* cinnabar-type mercury(II) selenide [P3$_2$21, no. 154]: GW (G0W0 from PBE) calculated smallest direct gap 1.038 eV [experiment: HgSe (F-43m): band gap 0.0 eV (zero-gap material)]
* Al$_5$InTe$_3$Se$_3$, free-standing 2D crystal, strained +4% along both in-plane axes: LDA calculated smallest direct gap 1.427 eV
* Zr2GeSiO8 [I-4]: LDA calculated smallest direct gap 4.172 eV
* LiKBr$_2$ [P4/mmm, no. 123], with the lattice vectors of LiTlBr$_2$: HSE06@PBE calculated smallest direct gap 4.319 eV
* Sn$_3$Ge$_3$Si$_6$N$_{16}$ [P1, no. 1]: HSE06@PBE calculated smallest direct gap 4.086 eV
* CdAlS$_2$Cl [P2/m, no. 10], pressurized to 3 GPa: r²SCAN+D3(BJ) calculated smallest direct gap 2.323 eV
* Pb$_2$SeTe [R$\bar{3}$m, no. 166], +1% (0001) biaxial strain, out-of-plane dimension fixed: PBEsol0 calculated smallest direct gap 1.577 eV [experiment: unstrained PbSe0.5Te0.5 (alloy, Fm-3m): band gap 0.3 eV (300 K, optical gap)]
* Sr$_2$Ca$_2$As$_2$O [Cmm2, no. 35], -2% (100) biaxial strain: LAK calculated smallest direct gap 1.834 eV
* AgNbS$_3$ [R3c, no. 161], +2.4% axial strain in the [1$\bar{1}$00] direction: HSE06@PBE calculated smallest direct gap 1.027 eV
* In$_2$GaAlAs$_4$ [Pmm2, no. 25]: SCAN calculated smallest direct gap 0.582 eV
* aluminum monophosphide (AlP) [F$\bar{4}$3m, no. 216], with the lattice vectors of AlAs: r2SCAN calculated smallest direct gap 2.951 eV [experiment: unstrained AlP (zincblende, F-43m): smallest direct gap 3.62 eV (298 K)]
* NbReS$_4$, free-standing 2D crystal, strained +4.8% along both in-plane axes: HSE06@PBE calculated smallest direct gap 1.709 eV
* LaYGa$_2$O$_6$ [P$\bar{3}$m1, no. 164], with the lattice vectors of LaYLu$_2$O$_6$: LDA calculated smallest direct gap 1.380 eV
* Zn$_5$SSe$_3$Te [Imm2, no. 44]: PBEsol calculated smallest direct gap 1.022 eV
* wurtzite aluminium antimonide: GW (G0W0 from PBE) calculated smallest direct gap 1.646 eV [experiment: AlSb (zincblende, F-43m): smallest direct gap 2.22 eV (298 K, electroreflectance)]
* La$_3$ScO$_6$ [R$\bar{3}$, no. 148]: vdW-DF-cx calculated smallest direct gap 4.042 eV
* Sn4SSe2Te [Pm]: rev-vdW-DF2 calculated smallest direct gap 0.730 eV
* Ba$_2$TiPbO$_6$ [Fm$\bar{3}$m, no. 225]: PBE+U calculated smallest direct gap 1.254 eV
* NaBaZrNbO$_6$ [F$\bar{4}$3m, no. 216]: r2SCAN calculated smallest direct gap 2.895 eV
* Ga$_2$PAs [Cm, no. 8], -0.8% axial strain in the [001] direction: HSE06@PBE calculated smallest direct gap 1.683 eV [experiment: GaP0.5As0.5 (alloy, F-43m): smallest direct gap 2.04 eV (polycrystal, 1e+17 carriers per cm³, 300 K, electroreflectance)]
* Ta$_3$NbO$_{10}$ [Pm, no. 6], +4.5% (100) biaxial strain: HSE06@PBE calculated smallest direct gap 3.835 eV
* alpha-sodium vanadium trioxide, +1% (100) biaxial strain: HSE06 calculated smallest direct gap 4.845 eV [experiment: unstrained NaVO3 (C2/c): band gap 3.1 eV (powder, 295 K, diffuse reflectance)]
* WMoTe$_4$ [P$\bar{6}$m2, no. 187]: PBE0@PBE calculated smallest direct gap 2.041 eV
* MgZnSSe [R3m, no. 160]: PBEsol calculated smallest direct gap 1.867 eV